Computed values

Task: estimate the DFT-LDA result for rhombohedral Cd4MnS5 (space group #160).
Answer: max. atomic spin moment m_s 3.987 μB

Q: What does GGA-PBEsol give for hexagonal Ce3TaO6Cl3 (space group #176) ((0001) in-plane biaxial strain of +1.6%)?
A: The max. atomic spin moment m_s is 0.662 μB, the E(ε) − E(0) is 4.477 meV atom⁻¹ and the mean in-plane normal stress in the tension-positive convention is 3.222 GPa.

Q: What does GGA-PBEsol give for tetragonal BaMnSb2 (space group #139) (at a pressure of 2 GPa)?
A: The max. atomic spin moment m_s is 3.543 μB.
In the lab, BaMnSb2 (I4/mmm) shows an ordered moment of 3.95 μB (for Mn, at 4 K, by neutron diffraction, on a single crystal).

Q: What does MS2 give for a sheet of CrSnTe3?
A: The max. atomic spin moment m_s is 2.766 μB.

Task: estimate the GGA-PBE result for LiCoF4 (space group P21/c) (-1% uniaxial strain along [010]).
Answer: max. atomic spin moment m_s 3.015 μB, E(ε) − E(0) 0.258 meV atom⁻¹ and uniaxial stress (tension positive) -0.464 GPa
In the lab, LiCoF4 (P21/c) shows an ordered moment of 3.62 μB (for Co, at 2 K, by neutron diffraction, on a powder).

Task: estimate the r²SCAN result for RbFeS2O8 (space group P-3m1).
Answer: max. atomic spin moment m_s 4.210 μB

Q: What does rev-vdW-DF2 give for monoclinic InVP2Cl2 (space group #6) ((100) in-plane biaxial strain of -0.5%)?
A: The max. atomic spin moment m_s is 1.747 μB, the E(ε) − E(0) is 0.211 meV atom⁻¹ and the mean in-plane normal stress in the tension-positive convention is -0.263 GPa.

Task: estimate the PBE+U result for tetragonal EuIr4C4 (space group #137).
Answer: max. atomic spin moment m_s 6.720 μB